DFT results

When Cd2HgS3 (space group I-4m2, #119) is calculated with revPBE, the lowest optical phonon at the zone centre (negative if imaginary) is 32.19 cm⁻¹. We ran PBE on CrPt3Si4 (space group R3) and found that its theoretical band gap is 0.00 eV. When K2TaNbO6 (space group P4/mmm, #123) (at 2 GPa) is calculated with PBEsol (remark: without LO-TO splitting), the highest zone-center phonon is 834 cm-1. We ran PBE on a 2D sheet of InSe (-1.5% biaxial strain in its plane) and found that its mean distance to the nearest neighbour is 2.668 Å, its height between the outermost atoms is 5.440 Å, its shortest distance from In to its first shell of neighbours is 2.668 Å and its longest distance from In to its first shell of neighbours is 2.825 Å. When a 2D sheet of WS2 (+2% biaxial strain in its plane) is calculated with GFN1-xTB (tight binding), the theoretical smallest direct gap is 1.837 eV. When a 2D sheet of CuBiCl4 is calculated with PBEsol, the theoretical band gap is 0.76 eV. We ran r2SCAN on Pt3Zn3Sn2 (space group Pmm2, #25) (-2% uniaxial strain along [100]) and found that its density of states within about 0.2 eV of the Fermi level is 0.317 states/eV per atom, its energy relative to the unstrained cell is 0.759 meV/atom and its uniaxial stress, positive in tension is -0.783 GPa. We ran GW (G₀W₀@PBEsol) on chalcopyrite CuBS2 (+2.4% biaxial strain in the (001) plane) and found that its theoretical band gap is 2.22 eV. Experiment gives unstrained CuBS2 (I-42d) a band gap of 3.61 eV (powder, UV-Vis diffuse reflectance). When CdSn2ZnO4 (space group Pmm2, #25) (at 9 GPa) is calculated with r²SCAN+D3(BJ), the lattice constant a is 5.345 Å, the lattice constant b is 5.405 Å, the lattice constant c is 3.849 Å, the density is 7.158 g/cm³, the mean distance to the nearest neighbour is 2.055 Å and the shortest distance from Sn to its first shell of neighbours is 2.142 Å. We ran MACE-MPA-0 (machine-learned potential) on Ti3VO6 (space group R3, #146) and found that its elastic constant C44 is 66.64 GPa, its Poisson's ratio (Hill average) is 0.373, its longitudinal speed of sound in a polycrystal is 7.919 km/s, its transverse speed of sound in a polycrystal is 3.567 km/s and its elastic Debye temperature is 543.7 K. When ordered Si0.5Sn0.5 (space group P6_3/mmc, #194) is calculated with LDA (remark: doubtful), the density of states within about 0.2 eV of the Fermi level is 0.529 states/eV per atom. We ran PBEsol+SOC on ordered Ta0.5Nb0.5Al3 (space group P4/mmm, #123) (+1% biaxial strain in the (001) plane) and found that its theoretical band gap is 0.00 eV. When 4H-GaN (started as P63mc) is calculated with HSE06@PBE, the theoretical band gap is 2.35 eV. Experimentally, GaN (2H, P63mc) has a band gap of 3.4 eV. When LiMgGa2Ge2 (space group P3m1, #156) is calculated with MACE-MPA-0 (machine-learned potential) (remark: without LO-TO splitting), the highest zone-center phonon is 208 cm-1. When PtSeTe (space group P-3m1) (P-3m1 order with 25% unlike pairs) is calculated with PBE+D3(BJ), the theoretical band gap is 0.00 eV. We ran PBEsol on MgCu2-type SrAl2 (remark: without LO-TO splitting) and found that its highest zone-center phonon is 303 cm-1.